Simulation summary

When the (001) surface of Co2AgCu2 (space group C2/m) (4.3 Å film) is calculated with DFT-PBEsol, the surface energy is 2.9 J/m2.
We ran PBEsol+D3(BJ) on a free-standing 2D crystal of SiSSe (space group P3m1, no. 156) (1L nanosheet) and found that its mean electron effective mass is 0.24 m_e.
We ran optB88-vdW on the (110) surface of In (space group Im-3m) (10.8 Å film) and found that its calculated band gap is 0.0 eV. Experiment gives bulk In (I4/mmm) a band gap of 0 eV (a metal, no gap).
We ran rVV10 on a Cl atom occupying a S lattice site (Cl_S) (site 5 of 5) in Zr3TiS5Se3 (space group P3m1, no. 156) (doped with 6.67% chlorine) and found that its lattice constant a is 3.703 Å, its lattice constant c is 23.76 Å, its mean distance from the doped site to its 3 nearest neighbours is 2.731 Å and its change in volume per atom is 0.641 %.
When a free-standing 2D crystal of InGaSSe (space group R3m, no. 160) (3 monolayers) is calculated with PBE+D3(BJ), the calculated band gap is 0.8 eV.
We ran r2SCAN+D3(BJ) on Bi3SbTe6 (space group Cm) and found that its calculated band gap is 0.6 eV.
We ran DFT-HSE06 on a sheet of CdCl2-type CoCl2 (space group R-3m) (1 layer) (remark: doubtful: the differences between the cells may be largely numerical noise or rounding) and found that its ionization energy is 8.0 eV.
We ran rev-vdW-DF2 on a free-standing 2D crystal of rucklidgeite (PbBi2Te4) (2 monolayers) and found that its mean distance to the nearest neighbour is 3.147 Å, its height between the outermost atoms is 25.48 Å and its mean spacing of the layers is 14.11 Å.
We ran DFT-r2SCAN on a neutral vacancy on the As sublattice (V_As) in GaAlNAs (space group P3m1, no. 156) (36 atoms per supercell) and found that its density of states within about 0.4 eV of the Fermi level is 0.097 states/eV per atom.
When ZrTa2C3 (space group Immm, no. 71) is calculated with AM05 (remark: doubtful: it includes the strain energy of another functional's geometry), the formation energy is -0.8 eV/atom.
We ran DFT-r2SCAN on a (100)-oriented ordered Ge0.5Si0.5O2 surface (space group Cmmm, no. 65) (9.2 Å thin film) and found that its surface energy is 1.5 J/m2.
When ZrTaB2 (space group R-3m, no. 166) is calculated with DFT-PBE, the bulk modulus is 203 GPa.
When a free-standing 2D crystal of Sn2GeSb6Te12 is calculated with DFT-PBE, the electron affinity is 4.3 eV.
We ran DFT-PBE on a free-standing 2D crystal of BiSbSeTe2 and found that its lattice constant a is 4.282 Å, its lattice constant b is 7.431 Å and its height between the outermost atoms is 7.208 Å.
We ran PBE0@PBE on the (010) surface of In2GaPAs2 (space group Cm) (6.2 Å film) and found that its electron affinity is 4.1 eV.
We ran DFT-PBEsol on the (10-10) surface of BaZnO2 (space group P3121) (17.0 Å film) and found that its mean distance to the nearest neighbour is 2.083 Å, its distance between the film's outermost nuclei is 16.18 Å and its shortest distance between two atoms is 1.839 Å.